Computed values

Sr2FeO3Cl in I4mm | r2SCAN+U | magnetic moment per atom 0.00 Bohr magnetons per atom
CsBaCl3 in #74 | DFT-PBE | ρ_calc 3.02 g/cm³ | signed distance to the hull of all other phases (positive above) 25 meV/atom | E_coh 3.74 eV atom⁻¹
TiWC2 in #194 | DFT-r2SCAN | atomic volume 10.2 Å³/atom
Co2CuAl3 in #164 | DFT-r2SCAN | elastic shear modulus 92 GPa | Young's modulus 232 GPa
CaSc2HfO6 in #146 | DFT-r2SCAN | magnetic moment per atom 0.00 Bohr magnetons per atom
GdNiZnGa3 in #63 | DFT-r2SCAN | ΔEf -0.53 eV atom⁻¹
CsBaVSe4 in P21/m | DFT-PBE | magnetic moment per atom 0.00 Bohr magnetons per atom
Ti4MoAl4 in #123 | DFT-r2SCAN | ΔEf -0.39 eV atom⁻¹
RhO(OH) in #160 | optB86b-vdW | ρ_calc 6.06 g/cm³ | signed distance to the hull of all other phases (positive above) 55 meV/atom
In2BrCl in Amm2 | r2SCAN+rVV10 | ρ_calc 4.81 g/cm³ | signed distance to the hull of all other phases (positive above) 11 meV/atom | E_coh 2.87 eV atom⁻¹
Rb3NiF6 in #87 | r2SCAN+U | atomic volume 17.9 Å³/atom
Li2PtSn in #216 | DFT-r2SCAN | upper edge of the occupied d band -1.87 eV
BeAlP2 in #122 | DFT-r2SCAN | atomic volume 17.7 Å³/atom
Hg2S in #152 | HSE06+D3 | calculated energy gap 0.99 eV
CrNbVO6 in #102 | DFT-r2SCAN | signed distance to the hull of all other phases (positive above) 9 meV/atom
GdRh in Pm-3m | DFT-r2SCAN | ρ_calc 10.55 g/cm³ | E_coh 5.51 eV atom⁻¹ | density of states at the Fermi energy 0.40 per eV per atom
Tl3BO3 in #189 | rev-vdW-DF2 | atomic volume 25.6 Å³/atom [lab value: Tl3BO3 (P63/m): volume 20.09 Å³/atom (diffraction)]
TiBAsO6 in #1 | DFT-r2SCAN | r2SCAN electronic dielectric constant 3.22
Nb6SiB2 in #189 | DFT-PBE | atomic volume 15.0 Å³/atom
LiNiO2 in #2 | DFT-r2SCAN | ρ_calc 4.98 g/cm³ | signed distance to the hull of all other phases (positive above) 43 meV/atom | E_coh 4.49 eV atom⁻¹ [lab value: LiNiO2 (layered, R-3m): density 4.8 g/cm³ (theoretical (crystallographic) density)]
rhombohedral GeSe in #160 | r2SCAN+rVV10 | ΔEf -0.19 eV atom⁻¹ [lab value: GeSe (Pnma): formation enthalpy -0.26066 eV/atom (298.15 K)]
TlAg2CuTe2 in #2 | r2SCAN+rVV10 | ρ_calc 8.19 g/cm³ | E_coh 3.11 eV atom⁻¹
LiLa2NiO5 in #46 | DFT-r2SCAN | atomic volume 12.8 Å³/atom
Fe3O2(SO4)2 in #2 | DFT-r2SCAN | ρ_calc 3.79 g/cm³ | signed distance to the hull of all other phases (positive above) 50 meV/atom | E_coh 4.71 eV atom⁻¹ | density of states at the Fermi energy 0.07 per eV per atom